DFT results

Formula	Symmetry	Case	Theory	Remark	Result	lab value
Ti$_{3}$ZrO$_{8}$	P-42m	-	GGA-PBEsol	-	theoretical direct gap E$_{g}$,dir 2.509 eV	-
AlGaP$_{2}$Te$_{4}$Se$_{4}$	P1	uniaxial [100] strain of +0.5%	HSE	-	theoretical direct gap E$_{g}$,dir 1.495 eV; E(ε) − E(0) 0.095 meV per atom; uniaxial stress (+ tensile, − compressive) 0.204 GPa	-
LiAlS2	R3m	-	TASK	-	theoretical direct gap E$_{g}$,dir 4.505 eV	-
tetragonal zircon BiVO$_{4}$	I4$_{1}$/amd	-	HSEsol	-	theoretical direct gap E$_{g}$,dir 3.804 eV	-
Ca$_{3}$Ir$_{2}$O$_{6}$	R-3c	cell parameters taken from Ca$_{3}$Co$_{2}$O$_{6}$	HSE	-	theoretical direct gap E$_{g}$,dir 1.492 eV; largest local magnetic moment (spin contribution) 0.001 μB	-
Li$_{5}$PS	P4/mmm	-	GGA-PBEsol	-	theoretical direct gap E$_{g}$,dir 2.009 eV	-
MgCdC2N4	R-3m	on the lattice of MgZnC2N4	GW (G0W0@r²SCAN)	-	theoretical direct gap E$_{g}$,dir 5.377 eV	-
C$_{3}$H$_{3}$N$_{7}$S$_{3}$	P-1	pressurized to 3 GPa	HISS	-	theoretical direct gap E$_{g}$,dir 1.632 eV	-
C$_{24}$H$_{20}$ClNO$_{2}$Se$_{2}$	P-1	-	HSE06+D3(BJ)	-	theoretical direct gap E$_{g}$,dir 1.561 eV	-
Pb$_{7}$S$_{3}$SeTe$_{3}$	R3m	(10-10) in-plane biaxial strain of -4.5%	HSE	-	theoretical direct gap E$_{g}$,dir 0.618 eV	-
SnSe$_{2}$	C2/c	-	GGA-PBEsol	doubtful: the gap is so narrow that the bands may be crossed or inverted	theoretical direct gap E$_{g}$,dir 0.102 eV	SnSe2 (CdI2 type (C6), P-3m1): smallest direct gap = 1.62 eV (direct transition, optical absorption)
Zn$_{2}$AlNS$_{2}$	Cmc2$_{1}$	-	GW (G0W0@r²SCAN)	-	theoretical direct gap E$_{g}$,dir 3.903 eV	-
Cs$_{2}$NiTeO$_{6}$	P-3m1	pressurized to 4 GPa	DD-RSH-CAM	-	theoretical direct gap E$_{g}$,dir 5.185 eV	-
AlBrI$_{2}$	P-1	pressurized to 8 GPa	BEEF-vdW	-	theoretical direct gap E$_{g}$,dir 1.250 eV	-
Li8Ba2Bi3Sb	Pm	-	GGA-PBEsol	-	theoretical direct gap E$_{g}$,dir 0.366 eV	-
Na$_{5}$CuO$_{2}$Te	P4/mmm	strained +3.6% in shear between [100] and [001]	mTASK	-	theoretical direct gap E$_{g}$,dir 3.485 eV	-
NaLiRu$_{2}$S$_{6}$	C2	-	HSE	-	theoretical direct gap E$_{g}$,dir 1.339 eV	-
Hg$_{2}$CdSeTe$_{2}$	P3m1	cell parameters taken from Hg$_{2}$ZnSeTe$_{2}$	HSE	-	theoretical direct gap E$_{g}$,dir 0.283 eV	-
C$_{5}$H$_{8}$Te$_{3}$	C2/c	pressurized to 6 GPa	TASK	-	theoretical direct gap E$_{g}$,dir 0.523 eV	-
BaZrO3	I4/mcm	+2.25% shear strain between [110] and [001]	BLYP	-	theoretical direct gap E$_{g}$,dir 3.138 eV	unstrained BaZrO3 (cubic perovskite, Pm-3m): smallest direct gap = 4.86 eV (UV-visible transmittance)
SrCaZnP$_{2}$	Cmc2$_{1}$	(001) in-plane biaxial strain of -1%	r²SCAN	-	theoretical direct gap E$_{g}$,dir 1.462 eV	-
CaTiPb2O6	P4mm	-	HSE	-	theoretical direct gap E$_{g}$,dir 3.101 eV	-
HgZn$_{3}$Te$_{4}$	I-42m	-	HSE	-	theoretical direct gap E$_{g}$,dir 1.502 eV	-
Li$_{2}$TiF$_{6}$	P4$_{2}$/mnm	+2.4% (100) biaxial strain, out-of-plane dimension fixed	GW (G0W0@r²SCAN)	-	theoretical direct gap E$_{g}$,dir 8.794 eV	-